How well do first-principles methods describe B2 TiAu (Pm-3m)?

Volume: lab: 17.23 Å³/atom (diffraction) | calculated: SCAN 16.99 Å³/atom; SevenNet-0 (machine-learned potential) 17.58 Å³/atom; PW91 17.47 Å³/atom; MACE-MPA-0 (machine-learned potential) 17.48 Å³/atom; r2SCAN+rVV10 17.14 Å³/atom; CHGNet 0.3.0 (machine-learned potential) 17.33 Å³/atom; PBE 17.53 Å³/atom; EAM (force field) 18.07 Å³/atom; RPBE 18.06 Å³/atom; PET-OMat-S (machine-learned potential) 17.48 Å³/atom; PBEsol 16.78 Å³/atom; r2SCAN 17.3 Å³/atom; MS2 17.06 Å³/atom; AM05 16.59 Å³/atom
Lattice constant a: lab: 3.254 Å (diffraction) | calculated: r2SCAN 3.259 Å; PBEsol 3.222 Å; PBE 3.272 Å